Simulation summary

Calculations on TaAsI [P-6m2] with PBE+D3(BJ) yield a V/N of 22.8 Å³/atom.
With GFN1-xTB (tight binding), we obtain for SnGe7 [Pmm2, orthorhombic] a V/N of 25.2 Å³/atom.
Calculations on Hg2Cd2SeTe3 [Cm, monoclinic] with PET-MAD-S 1.6+D3(BJ) (machine-learned potential) yield a V/N of 33.2 Å³/atom.
With DFT (PBE), we obtain for SrSnZrTiO6 [F-43m] a V/N of 13.3 Å³/atom.
With DFT-LDA, we obtain for Mo2SSe3 [Imm2] a V/N of 19.0 Å³/atom.
Calculations on LiRhAl2 [Fm-3m] with DFT (PBEsol) yield a V/N of 13.4 Å³/atom. Experiment gives LiRhAl2 (Fm-3m) a volume of 13.35 Å³/atom (diffraction).
Calculations on CdAl2HfO6 [P-3m1] (+3% biaxial strain in the (0001) plane) with DFT-LDA yield a V/N of 11.2 Å³/atom.
Calculations on NbSeF2 [P4/mmm, tetragonal] with DFT (PBE) yield a V/N of 21.2 Å³/atom.
With PBEsol+D3(BJ), we obtain for chalcopyrite CuInSe2 [I-42d] a V/N of 23.4 Å³/atom. In the lab, it shows a volume of 24.29 Å³/atom (diffraction).
Calculations on Zn6S5Se [P-4m2] with DFT (PBEsol) yield a V/N of 19.7 Å³/atom.
Calculations on BaSrTi2O6 (BST 50/50) [P4/mmm, tetragonal] with DFT (PBEsol) yield a V/N of 12.2 Å³/atom.
Calculations on Ga2MoB2 [Imm2, orthorhombic] with PET-OMat-S (machine-learned potential) yield a V/N of 12.6 Å³/atom.